We ran LDA (VWN) on HgPbBi₂ in P3m1, No. 156 and found that its calculated band-gap energy is 0.00 eV.

We ran PBEsol on AgAlSn in I4mm, No. 107 (in the unit cell of AgInSn) and found that its calculated band-gap energy is 0.00 eV.

We ran PBE on SrPtZn in Ima2 and found that its calculated band-gap energy is 0.00 eV.

When ordered In₀.₇₅Ga₀.₂₅Bi in P4̄3m, No. 215 is calculated with WC, the calculated band-gap energy is 0.00 eV.

When Mo3Se4Te2 in P-3m1 is calculated with HSE06, the calculated band-gap energy is 0.00 eV.

When GaAlO3 in R3m (+1.6% biaxial strain in the (11-20) plane) is calculated with GW (G0W0@PBE), the calculated band-gap energy is 4.91 eV. Experiment gives GaAlO3 (alloy, R-3c) a band gap of 6.45 eV (film, XPS energy-loss onset).

When Ta₃Al in Pm3̄n, No. 223 is calculated with PBEsol, the calculated band-gap energy is 0.00 eV. When Ta3Al (phase not stated) is measured, the band gap is 0 eV (metallic, no gap).

When Cs₂CuBiCl₆ in P4/mmm, No. 123 is calculated with PBEsol, the calculated band-gap energy is 0.00 eV.

When Cd₂ZnCl₆ in C2/m, No. 12 (in the unit cell of Mg₂ZnCl₆) is calculated with optB88-vdW, the calculated band-gap energy is 3.81 eV.

We ran HSE06@PBE on cubic double perovskite Sr₂GaSbO₆ ((110) biaxial strain, ε∥ = +2%, ε⊥ = 0) and found that its calculated band-gap energy is 2.27 eV. In experiments on unstrained Sr2GaSbO6 (B-site ordered tetragonal double perovskite, I4/m), the band gap is 3.83 eV (powder, 300 K, diffuse reflectance).

When Ni2AsSb in P-6m2 is calculated with SCAN, the calculated band-gap energy is 0.00 eV.

We ran MS2 on TaPtS₂Se₂ in P3̄m1, No. 164 (in the unit cell of VPtS₂Se₂) and found that its calculated band-gap energy is 0.00 eV.

We ran HSE06@PBE on 3R-tungsten disulfide in R3m, No. 160 and found that its calculated band-gap energy is 1.35 eV. When it is measured, the optical gap is 2.07 eV (3R).

We ran PBE on ordered ZrGe₀.₇₅Sn₀.₂₅ in P3m1, No. 156 (biaxially strained by -1.2% in the (0001) plane) and found that its calculated band-gap energy is 0.00 eV.

We ran r²SCAN on an isolated sheet of W₂MoS₃Se₃ (in-plane uniaxial ε = +1.2%, ⊥ shortest lattice translation) and found that its calculated band-gap energy is 1.66 eV.

We ran PBEsol on Ba₂TiRuO₆ in Pmm2, No. 25 (under +1.5% shear between [010] and [100]) and found that its calculated band-gap energy is 0.00 eV.